Calculated properties

With DFT-PBEsol, we obtain for full-Heusler Co₂FeGe a formation energy of -0.17 eV per atom. As measured, it has a formation enthalpy of -46 kJ/mol, or -0.12 eV per atom (give or take 0.022, at 298 K, by direct synthesis calorimetry).
With DFT-PBEsol, we obtain for cesium indium telluride (CsInTe₂) in C2/c a formation energy of -0.71 eV per atom.
Calculations on Mg₂GeSe₄ in Pnma with optB86b-vdW yield a formation energy of -0.86 eV per atom.
Calculations on KCN in Pmmn with DFT-r2SCAN yield a formation energy of -0.38 eV per atom. When KCN (Fm-3m) is measured, the formation enthalpy is -113 kJ/mol (298 K).
With DFT-PBE, we obtain for CaMg2Bi2 in P-3m1 a formation energy of -0.55 eV per atom.
Calculations on hexagonal Sc₃In with vdW-DF3-opt2 yield a formation energy of -0.32 eV per atom.
Calculations on hexagonal CuS with r2SCAN+rVV10 yield a formation energy of -0.28 eV per atom. When CuS (P63/mmc) is measured, the formation enthalpy is -52.8 kJ/mol (298.15 K).
Calculations on Cr3Si-type Mo₃Al with vdW-DF3-opt2 yield a formation energy of -0.23 eV per atom.
Calculations on CaTe₂O₅ in P2₁/c with PBE0 yield a formation energy of -1.64 eV per atom.
Calculations on RbH2PO4 in I-42d with revPBE yield a formation energy of -1.69 eV per atom. In experiments on RbH2PO4 (I-42d), the formation enthalpy is -1569.7 kJ/mol (298 K).
Calculations on cubic Na₂MoO₄ with DFT-HSE06 yield a formation energy of -2.07 eV per atom. In the lab, it shows a formation enthalpy of -1465 kJ/mol (298 K).
With r2SCAN+rVV10, corrected for spin-orbit coupling, we obtain for Nb2SnC MAX phase in P63/mmc a formation energy of -0.52 eV per atom.
With rVV10, we obtain for Zr₅Sn₃ intermetallic in P6₃/mcm a formation energy of -0.50 eV per atom. In experiments on Zr5Sn3 (P63/mcm), the formation enthalpy is -570 kJ/mol.
With PBE0, we obtain for cyanospinel K₂Cd(CN)₄ a formation energy of -0.07 eV per atom.
With revPBE, we obtain for Laves phase CsBi2 in Fd-3m a formation energy of -0.25 eV per atom.
With BEEF-vdW, we obtain for spinel ZnCo₂O₄ a formation energy of -1.20 eV per atom.
With rev-vdW-DF2, we obtain for monoclinic CuO a formation energy of -0.69 eV per atom. Measurements on it find a formation enthalpy of -156.1 kJ/mol (tenorite, 298.15 K).
With r2SCAN+rVV10, we obtain for chalcopyrite AgInS2 in I-42d a formation energy of -0.55 eV per atom.
With r2SCAN+D4, we obtain for Lu₅Sn₃ intermetallic in P6₃/mcm a formation energy of -0.76 eV per atom.
Calculations on Sr3Ga3TaSi2O14 in P321 with PBE0 yield a formation energy of -2.80 eV per atom.
Calculations on chalcocyanite (CuSO₄) with PET-OMat (a learned potential that was trained on PBE), at its own relaxed structure and not DFT's yield a formation energy of -1.05 eV per atom. In the lab, it shows a formation enthalpy of -184 kcal/mol (298 K, anhydrous crystalline).
Calculations on clinopyroxene LiCrGe₂O₆ in P2₁/c with r2SCAN+rVV10 yield a formation energy of -2.11 eV per atom.
Calculations on B2 IrAl with BEEF-vdW, with its ensemble's spread yield a formation energy of -0.95 eV per atom. When it is measured, the formation enthalpy is -185.5 kJ/mol (powder, direct synthesis calorimetry).
Calculations on CsLaP4O12 in P21 with MS2 yield a formation energy of -2.54 eV per atom.